First-principles data

NaPtPS4 in I4/mcm / r2SCAN meta-GGA / V/N 24 Å³/atom
Lu2Si2Se7 in C2/m / r2SCAN meta-GGA / V/N 28 Å³/atom
Ti8Mo2NiPt in I4/mmm, -1.5% isotropic strain within the (100) plane / DFT (PBEsol) / frequency of the lowest Γ-point optical mode (negative values denote imaginary frequencies) 46.37 cm^-1
Zr3SeTe5 in P3m1, +1.6% isotropic strain within the (0001) plane / HSE06+D3(BJ) / calculated band gap 0.0 eV
CrAu3 in Pm-3m / r2SCAN meta-GGA (remark: not the ground state) / E_form -0.1 eV/atom
TiSiC2 in P63mc, -3% biaxial strain in the (10-10) plane / MACE-MPA-0 (machine-learned potential) / V/N 11 Å³/atom
Li3As in Pm-3n, on the lattice of Li3P / optB88-vdW / calculated min. direct gap 1.094 eV
ZrCr2Mn in F-43m, lattice parameters set to TiCr2Mn values / DFT (PBEsol) / magnetic moment 0.0 μB per atom
BaSr3Au4Sn2 in C2 / r2SCAN meta-GGA / mean Ba–neighbor distance (15 nearest neighbors) 3.670 Å / mean Sr–neighbor distance (15 nearest neighbors) 3.646 Å
In3Ga2Al2As7 in R3m, lattice parameters set to In3Ga2Al2P7 values / DFT-LDA / calculated band gap 0.5 eV
ZrPd2Ga in Fm-3m / sX-LDA / density of states within about 0.2 eV of the Fermi energy 0.589 states/eV per atom / avg. Fermi velocity vF 4.730 10⁵ m/s
Mg5Zr3 in I4/mmm / vdW-DF2 / E_form 0.0 eV/atom
ordered AlP0.5Sb0.5 in Pmc21, -1.2% [001] uniaxial strain / r2SCAN+D3(BJ)-ATM / V/N 24 Å³/atom
Sc2PtPd in Fm-3m / DFT (PBEsol) (remark: without LO-TO splitting) / highest-frequency Γ mode without LO–TO splitting 251 cm^-1
Nb2Al3 in P4/m / r2SCAN meta-GGA / intrinsic resistivity at 300 K 28 uOhm cm
Hf3MoN4 in Pmm2 / DFT (PBEsol) / E_form -1.5 eV/atom
ordered CdSe0.6Te0.4 in R3m, +0.75% [0001] uniaxial strain / N12 / V/N 31 Å³/atom
Na3HgF6 in R3, under 8 GPa / PET-MAD-S 1.6 (machine-learned potential) / frequency of the lowest Γ-point optical mode (negative values denote imaginary frequencies) 110.2 cm^-1
α-Li3BN2, under 10 GPa / DFT-LDA / V/N 8 Å³/atom [experiment: Li3BN2 (P42/mnm) at ambient pressure: volume 9.45 Å³/atom (diffraction)]
Na2PbCdCl6 in R3, +0.5% [1-100] uniaxial strain / r2SCAN meta-GGA / static relative permittivity 10
CsLuRuH6 in F-43m / HSE06+BSE (remark: doubtful) / lowest direct exciton binding energy 0.838 eV / EX (lowest bright state) 2.592 eV
ZnPSeS2 in C2/m / PET-OMAD-S+D3(BJ) (machine-learned potential) / E_form -0.4 eV/atom
K3Na6As2P in Immm, -1.5% biaxial strain in the (010) plane / DFT (PBEsol) / frequency of the lowest Γ-point optical mode (negative values denote imaginary frequencies) 57.00 cm^-1
ZrTiHf2O8 in Immm / DFT (PBEsol) / calculated min. direct gap 2.721 eV
Ag3AlIn2Te6 in C2 / r2SCAN meta-GGA / E_form -0.4 eV/atom
Li3Cl2At in Imm2 / r2SCAN meta-GGA / a-axis lattice constant 4.224 Å / cell parameter along the b axis 12.65 Å / cell parameter along the c axis 5.598 Å / D_calc 3.348 g cm⁻³ / mean distance to the closest neighbouring atom 2.453 Å / minimum first-shell coordination distance d_min of Li 2.369 Å
HfVI6 in C2/m / CHGNet 0.3.0+D3(BJ) (machine-learned potential) / V/N 34 Å³/atom
NbRh4Al5 in P4/mmm / r2SCAN meta-GGA / intrinsic resistivity at 300 K 12 uOhm cm
MgTiIrGa in F-43m / DFT-LDA (remark: without LO-TO splitting) / highest-frequency Γ mode without LO–TO splitting 345 cm^-1
GeCu2O4 in Fddd, (110) in-plane biaxial strain of +2%, no out-of-plane cell relaxation / DFT (PBEsol) (remark: doubtful: it relaxed to a cell whose proportions differ from the given one's by over 8%) / maximum spin magnetic moment on a single atom 0.544 Bohr magnetons / strain energy 6.182 meV atom⁻¹ / mean in-plane stress σ∥ (positive = tensile) 4.396 GPa [experiment: GeCu2O4 (I41/amd): ordered moment 0.89 μB (for Cu, roughly, at 2 K, by neutron diffraction, on a powder)]
ZrRu2Sn in Fm-3m, -0.5% isotropic strain within the (001) plane / MS-PBEl / V/N 16 Å³/atom
Sr2AuBiO6 in C2/m, -0.8% isotropic strain within the (010) plane / r2SCAN meta-GGA / frequency of the lowest Γ-point optical mode (negative values denote imaginary frequencies) 78.64 cm^-1 / direction-averaged optical dielectric constant 4.960 / long-wavelength index of refraction (isotropic average) 2.227